Compound, Space group, Case, Functional, Remark, Result, experimental value
Cd₃Zn₂S₄Se, R3m, -1.5% [11-20] uniaxial strain, AM05, -, volume 23.2 Å³/atom, -
MgCu₄In, F-43m, -, PET-OMAD-S (machine-learned potential), -, polycrystalline shear modulus in the Voigt-Reuss-Hill approximation 44.11 GPa; aggregate Young's modulus Y (VRH) 115.8 GPa; elastic stiffness coefficient c11 148.1 GPa; elastic stiffness coefficient c12 79.93 GPa; elastic stiffness coefficient c44 52.41 GPa; ν (Hill average) 0.312, -
CeSH, P6₃/mmc, keeping the CeSeH lattice, MACE-MPA-0 (machine-learned potential), without LO-TO splitting, maximum zone-center phonon frequency (no LO-TO splitting) 1024 cm⁻¹, -
Be₂Sn₂P₃As, C2, -, PBEsol, -, ΔHf -0.21 eV/atom, -
Mg₇In, P-6m2, -, PBEsol, -, lowest optical-branch frequency at the BZ center (negative for an imaginary mode) 88.18 cm⁻¹; phonon contribution to the basal-plane electrical resistivity at 300 K 8.264 micro-ohm cm; phonon contribution to the c-axis resistivity at 300 K 7.911 micro-ohm cm; electron-phonon coupling strength λ 0.324; electron mean free path (EMFP) at 300 K 14.58 nm, -
GaBNP, P3m1, -, WC, -, CBM effective mass 0.23 mₑ, -
AuCuHgGeS4, I-4, on the lattice of AuCuHgSiS4, HSE06, -, calculated min. direct gap 0.804 eV, -
NbRh₃, Pm-3m, biaxially strained by -1% in the (111) plane, MS0, -, volume 14.1 Å³/atom, unstrained NbRh3 (Pm-3m): volume = 14.34 Å³/atom (diffraction)
AuIn₂Sn₂Sb, R-3m, -, r2SCAN, -, lattice parameter a 5.425 Å; c 18.18 Å; volumetric mass density 8.447 g/cm^3; average nearest-neighbor distance ⟨dNN⟩ 2.889 Å, -
Ac2Lu2Te5S, Cm, "-2.4% biaxial strain in the (010) plane, other dimensions held", r2SCAN, -, average nearest-neighbor distance ⟨dNN⟩ 2.955 Å; minimum first-shell coordination distance d_min of Te 2.863 Å; first-shell Te bond distance (max.) 3.520 Å, -
SrYPt2Zn2, P-3m1, -, WC, doubtful, average DOS within approximately ±0.2 eV of the Fermi level 0.581 states/eV per atom, -
BaRh₂P₂, I4/mmm, -, TM, -, calculated band gap 0.00 eV, "band gap = 0 eV (a metal, no gap)"
Al₅As₂Sb₃, Imm2, -, PBEsol, doubtful, average high-frequency dielectric constant 11.31; directionally averaged long-wavelength refractive index 3.363, -
V₂GeSi₃, Amm2, -, HISS, -, average DOS within approximately ±0.2 eV of the Fermi level 0.317 states/eV per atom, -
PSF₃ (thiophosphoryl fluoride), Pmn2₁, pressure: 1.5 GPa, r2SCAN+D4, -, volume 16.3 Å³/atom, -
Mo₅W₃, P4/mmm, keeping the Ta₅W₃ lattice, PBEsol, -, resistivity ρ at 300 K 8.2 micro-ohm cm, -